crystal & symmetry & case & method & remark & volume [Å³/atom] & experiment \\
\hline
LiGe2 (lithium germanide) & No. 166 & - & PBEsol & - & 19.0 & - \\
C7H9N & C2/c & at 6 GPa & HSE06+D3 & - & 6.9 & C7H9N (C2/c) at ambient pressure: volume = 9.41 Å³/atom (150 K, diffraction) \\
intermetallic Ni7AgIn4 & No. 44 & under an applied pressure of 10 GPa & PBEsol & - & 13.3 & - \\
PdCuAsO & No. 129 & biaxially strained by +1.5% in the (001) plane & SevenNet-l3i5 (machine-learned potential) & - & 17.2 & - \\
intermetallic LaNi & No. 63 & - & r2SCAN & - & 22.7 & - \\
intermetallic HfZrNb2Ga2 & No. 129 & - & PET-MAD-S 1.6 (machine-learned potential) & - & 18.9 & - \\
pyrite-type PbO2 & No. 205 & +3% [001] uniaxial strain & r2SCAN & - & 13.1 & unstrained PbO2 (P42/mnm): volume = 13.88 Å³/atom (diffraction) \\
Ti6NiS2 (titanium nickel sulfide) & No. 189 & - & PET-OMat-S (machine-learned potential) & - & 14.6 & - \\
CuMnO2 (copper manganese oxide) & No. 2 & biaxially strained by +2% in the (001) plane & SevenNet-0 (machine-learned potential) & - & 12.5 & unstrained CuMnO2 (C2/m): volume = 11.38 Å³/atom (diffraction) \\
Nb4InGaC2 & P-6m2 & -2.4% biaxial strain in the (0001) plane & r2SCAN & - & 14.7 & - \\
MgCu2SnS4 & P-42m & - & PET-OMAD-S (machine-learned potential) & - & 20.2 & - \\
simple cubic BaBiO3 & - & under an applied pressure of 2 GPa & PET-MAD-S 1.6 (machine-learned potential) & - & 16.3 & BaBiO3 (C2/m) at ambient pressure: volume = 16.42 Å³/atom (diffraction) \\
FeSn4 & P4/mcc & - & rVV10 & - & 24.0 & - \\
Ca2ScRuO6 (calcium scandium ruthenium oxide) & No. 12 & - & HSE06 & - & 11.9 & - \\
L12 TiPd3 & - & biaxially strained by -1% in the (111) plane & r2SCAN & - & 14.6 & unstrained TiPd3 (Pm-3m): volume = 13.94 Å³/atom (diffraction) \\
Mn23C6 (manganese carbide) & No. 225 & - & r2SCAN & doubtful & 10.0 & volume = 10.25 Å³/atom (298 K, diffraction) \\
VW3O8 (vanadium tungsten oxide) & No. 71 & -1.2% [001] uniaxial strain & r2SCAN & - & 10.9 & - \\
intermetallic TaTiIr10 & No. 47 & biaxially strained by +1% in the (001) plane & r2SCAN & - & 14.7 & - \\
HgZnSe2 & P63mc & - & PBEsol & - & 25.6 & - \\
intermetallic MoCrIr6 & No. 123 & -4.5% [100] uniaxial strain & PET-OMat-S (machine-learned potential) & - & 14.0 & - \\
intermetallic Hf5Zr3Pt2Cu2 & No. 8 & - & r2SCAN & - & 19.2 & - \\
Hg3SnSe2Te2 & P4mm & - & PBEsol & - & 25.9 & - \\
Cd5BeS3Te3 & Cm & -2.4% biaxial strain in the (001) plane & SevenNet-l3i5+D3(BJ) (machine-learned potential) & - & 26.8 & - \\
PbSn2ZnTe4 (lead tin zinc telluride) & No. 99 & under an applied pressure of 4 GPa & PBEsol & - & 27.7 & - \\